* Hf<sub>2</sub>Ti<sub>2</sub>VN<sub>5</sub> (space group No. 12), +1% (001) biaxial strain: r2SCAN theoretical band gap E<sub>g</sub> 0.0 eV
* TiTaSiGe (space group No. 47), -3% biaxial strain parallel to (010), zero out-of-plane strain: LDA (VWN) theoretical band gap E<sub>g</sub> 0.0 eV
* InAlPAs (space group No. 25), -1.5% (001) biaxial strain: PBE0@PBE theoretical band gap E<sub>g</sub> 2.3 eV
* ScGaAl<sub>2</sub>O<sub>6</sub> (space group No. 146): PBEsol theoretical band gap E<sub>g</sub> 4.4 eV
* Li<sub>2</sub>ZrMoO<sub>6</sub> (space group No. 146), at a pressure of 7.5 GPa: PBE theoretical band gap E<sub>g</sub> 2.7 eV
* Pd3Fe (space group C2/m): PBEsol theoretical band gap E<sub>g</sub> 0.0 eV [observed: Pd3Fe (Pm-3m): band gap = 0 eV (a metal, no gap)]
* CsMgI<sub>3</sub> (space group No. 194): HSE06 theoretical band gap E<sub>g</sub> 4.2 eV [observed: band gap = 4.8 eV (CsNiCl3 type, approximate value)]
* In<sub>3</sub>Ga<sub>3</sub>N<sub>4</sub>Sb<sub>2</sub> (space group No. 156): rVV10 theoretical band gap E<sub>g</sub> 0.0 eV
* ordered Hf<sub>0.5</sub>Zr<sub>0.5</sub>O<sub>2</sub> (space group No. 12): PBE theoretical band gap E<sub>g</sub> 3.5 eV
* BaSb<sub>2</sub>O<sub>6</sub> (space group No. 162), +1.6% (0001) biaxial strain: PBE0@PBE theoretical band gap E<sub>g</sub> 5.1 eV
* ordered Zr<sub>0.25</sub>Ti<sub>0.75</sub>O<sub>2</sub> (space group No. 21), +1.2% (100) biaxial strain: GFN1-xTB (tight binding) theoretical band gap E<sub>g</sub> 1.7 eV
* α-PbO2-type SnO<sub>2</sub>: HSE06@PBE theoretical band gap E<sub>g</sub> 2.6 eV [observed: SnO2 (Pbcn): band gap = 3.74 eV (film, optical transmission)]
* GeSe, 2D sheet: LDA theoretical band gap E<sub>g</sub> 2.2 eV
* YSc<sub>6</sub>GaN<sub>8</sub> (space group No. 12): LDA theoretical band gap E<sub>g</sub> 0.2 eV
* Li<sub>2</sub>TaNbO<sub>6</sub> (space group No. 146), at a pressure of 4.5 GPa: r2SCAN theoretical band gap E<sub>g</sub> 4.1 eV
* Zr<sub>2</sub>Sn<sub>2</sub>S<sub>7</sub>Se (space group No. 156): PBE+D3(BJ) theoretical band gap E<sub>g</sub> 0.4 eV
* InGa<sub>2</sub>Bi<sub>3</sub> (space group No. 156), +1.6% (0001) biaxial strain: PBEsol theoretical band gap E<sub>g</sub> 0.0 eV
* Sr<sub>2</sub>AgInO<sub>4</sub> (space group No. 123), constrained to the Ba<sub>2</sub>AgInO<sub>4</sub> lattice: PW91 theoretical band gap E<sub>g</sub> 1.2 eV
* CsInO<sub>2</sub> (space group No. 194): WC theoretical band gap E<sub>g</sub> 2.1 eV
* tetragonal PbTiO3 (space group P4mm), -0.8% uniaxial strain along [001]: HSE06 theoretical band gap E<sub>g</sub> 3.2 eV
* WReO6 (space group P4/mmm), at 3 GPa: vdW-DF-cx theoretical band gap E<sub>g</sub> 0.0 eV
* MgSnO<sub>3</sub> (space group No. 12), constrained to the CdSnO<sub>3</sub> lattice: HSE06@PBE theoretical band gap E<sub>g</sub> 2.6 eV [observed: MgSnO3 (phase not stated): optical gap = 3.38 eV (film, direct allowed, spray-deposited from 1:1 Mg:Sn solution, annealed at 500 C, Tauc plot)]
* Al12As9SbP2 (space group Pm), -1.2% biaxial strain in the (010) plane: PBE theoretical band gap E<sub>g</sub> 1.2 eV
* 2H-AlN: r2SCANh theoretical band gap E<sub>g</sub> 5.5 eV [observed: band gap = 6.2 eV (2H, 300 K)]
* rhombohedral Al4C3 (space group R-3m): PBEsol theoretical band gap E<sub>g</sub> 1.3 eV [observed: band gap = 2.0 eV (approximate value)]
* NaBiSe<sub>2</sub> (space group No. 166): GW (G0W0@PBE) theoretical band gap E<sub>g</sub> 1.7 eV
* Ge<sub>3</sub>SO<sub>6</sub> (space group No. 63), at a pressure of 4 GPa: r2SCAN+rVV10 theoretical band gap E<sub>g</sub> 3.0 eV
* Ba<sub>5</sub>P<sub>4</sub> (space group No. 62): B3LYP theoretical band gap E<sub>g</sub> 2.2 eV
* HfSnO4 (space group R-3m), at 2.5 GPa: HSE06@PBE theoretical band gap E<sub>g</sub> 3.9 eV
* LaYAl<sub>2</sub>O<sub>6</sub> (space group No. 155), +2.4% (0001) biaxial strain: PBEsol theoretical band gap E<sub>g</sub> 4.4 eV
* Ba2BiTaO6 (space group P4/mmm): HSE06 theoretical band gap E<sub>g</sub> 0.0 eV [observed: Ba2BiTaO6 (R-3): band gap = 3.2 eV (film, 40 nm, optical absorption)]
* W4S3Se5 (space group P3m1), -2% biaxial strain in the (0001) plane: GFN1-xTB (tight binding) theoretical band gap E<sub>g</sub> 1.2 eV